DFT results

formula  space group  system  method  remark  result  experiment
SrTm2O4  Pnma  (100) surface, ending in half a plane of Sr over O, from the bulk band edges  DFT-HSE06  4f levels left out  VBM depth below vacuum 4.3 eV  -
Mg<sub>3</sub>CdTe<sub>4</sub>  P-4m2, #115  Te<sub>i</sub> center  r2SCAN+rVV10 with HSE06 band edges  -  zero-phonon energy for electron capture at a centre of charge +1 2.41 eV; relaxation energy E<sub>rel</sub> (electron capture, initial charge +1) 0.23 eV; mean phonon energy E<sub>ph</sub> for capture of an electron by the +1 charge state 24 meV; lower bound on the Huang–Rhys factor S for electron capture in charge state +1 9.2; classical barrier for nonradiative electron capture in the +1 charge state 5.28 eV; peak photon energy emitted if electron capture by the +1 charge state is radiative 2.18 eV  -
Tb<sub>3</sub>WO<sub>6</sub>(BO<sub>3</sub>)  P6<sub>3</sub>, #173  O<sub>i</sub> center, under the most favorable growth conditions for the defect  r2SCAN with HSE06 band edges  -  E<sub>form</sub> (E<sub>F</sub> at midgap) 2.31 eV  -
SnS0.25Se0.75  Pnma  random alloy  DFT-HSE06  -  calculated band gap 1.1 eV  undoped SnS0.25Se0.75 (alloy, Pnma): band gap 0.94 eV (300 K)
(100)-oriented HfZrMnRh surface  P4mm, #99  HfZr termination above MnRh and, on the other side, MnRh termination above HfZr  DFT-r2SCAN  -  mean E<sub>surf</sub> 2.91 J/m2; average tensile surface stress (τ<sub>11</sub> + τ<sub>22</sub>)/2 1.3 N/m  -
Ag2BeGeSe4  I-4  F on Se's site  r2SCAN with HSE06 band edges  -  no. of unpaired electrons for defect charge +1 0.00; no. of unpaired electrons for defect charge 0 1; no. of unpaired electrons for defect charge -1 0.00  -
type-II clathrate germanium  -  Sb<sub>Ge</sub> center, 32e site (0.22, 0.22, 0.22)  DFT-HSE06  -  (+/0) level relative to the valence band maximum 1.40 eV; (+/0) level's depth below the conduction band minimum 0.02 eV  Ge (diamond, Fd-3m): defect level below the conduction band 0.0096 eV (for Sb, donor); Ge (phase not stated): defect level below the conduction band 9.6 meV (for Sb, 9 K, donor, optical absorption)
(01-12)-oriented CuGePSe surface  R3m, #160  CuGe termination above PSe  DFT-r2SCAN  -  WF 5.2 eV  -